At the r2SCAN level, Mg3TiIr4 intermetallic in P4/mmm, no. 123 shows a phonon resistivity ρph perpendicular to c at T = 300 K of 5.074 μΩ-cm, a 300 K lattice-scattering resistivity along c of 4.494 μΩ-cm, an electron-phonon mass enhancement parameter λ of 0.169 and an average distance an electron travels between collisions at 300 K of 24.14 nm.
At the r2SCAN level, Cd3SSe2 in C2/m, no. 12 shows a Cd-site bond length averaged over the 6 nearest neighbours of 2.809 Å.
At the PET-OMAD-S (machine-learned potential) level, platinum bismuth telluride (PtBiTe) in Pmn21, no. 31 shows a wavenumber of the lowest-lying optical phonon at the Brillouin zone centre (negative if imaginary) of 45.62 cm^-1.
According to LDA, WSSe in R3m (at 4 GPa) has a theoretical bandgap energy of 0.54 eV. As measured, WSSe (R3m) has an optical gap of 1.84 eV (film, 1 layer, photoluminescence band centre).
According to r2SCAN, lanthanum indium fluoride (LaInF6) in Fm-3m, no. 225 (remark: without LO-TO splitting) has an ω_max(Γ) of 591 cm^-1.
According to HSE06, Ca3Zn intermetallic in Pm-3m, no. 221 (remark: without LO-TO splitting) has an ω_max(Γ) of 213 cm^-1.
According to MACE-MPA-0 (machine-learned potential), Ta2Ti3Mn intermetallic in R-3m, no. 166 has a wavenumber of the lowest-lying optical phonon at the Brillouin zone centre (negative if imaginary) of 90.06 cm^-1.
At the PBEsol level, In2PbBi2 intermetallic in C2/m, no. 12 shows a Pb-site bond length averaged over the 9 nearest neighbours of 3.386 Å.
At the LDA level, Pb4CdSTe4 in R-3m (-0.8% biaxial strain in the (0001) plane) shows an E_strain of 0.875 meV atom⁻¹ and a mean biaxial stress (tension positive) of -0.590 GPa.
According to PBEsol, Cd3Hg3Se2Te4 in Cm, no. 8 (ε_[010] = +1.2%, uniaxial) has a wavenumber of the lowest-lying optical phonon at the Brillouin zone centre (negative if imaginary) of 19.91 cm^-1.
According to r2SCAN, ordered CdS0.2Se0.6Te0.2 in R3m, no. 160 has a volume per atom of 29.3 Å^3/atom.
At the r2SCAN level, MgPdZn2 intermetallic in I4/mmm, no. 139 shows a lattice constant a of 3.797 Å, a unit-cell parameter c of 8.198 Å, a mass per unit volume of 7.349 g/cm³ and an avg. NN distance rNN of 2.685 Å.
At the EAM (force field) level, TiW4 intermetallic in R-3m, no. 166 shows a C44 of 117.4 GPa, a Poisson's ratio (Voigt–Reuss–Hill average) of 0.275, a vL (polycrystal) of 5.050 km s⁻¹, a transverse wave speed cT in a polycrystalline solid of 2.812 km s⁻¹ and an elastic Debye temperature θD of 368.1 K.
According to r2SCAN, Sc2AgGa3 in Pmm2 (remark: doubtful: two programs disagree under PBEsol) has a shortest bond length from Ga to its first coordination sphere of 2.511 Å.
At the PBEsol level, Sr2AlO4 in I4/mmm (remark: without LO-TO splitting) shows an ω_max(Γ) of 647 cm^-1.
According to HSE06, strontium lead selenide (SrPbSe2) in R-3m, no. 166 (same cell size and shape as CaPbSe2) has a theoretical smallest direct gap of 2.097 eV.